Mg₂HfZrRh₂Ga₂ (P4̄m2, No. 115); revTPSS; density of electronic states g(E) within roughly 0.2 eV on either side of the Fermi level: 0.540 states/eV per atom
C₅H₈O₃S₂ (P2₁/c, No. 14); r2SCAN+D3(BJ); volume per atom: 10.8 Å3/atom [lab value: volume 11.37 Å³/atom (150 K, diffraction)]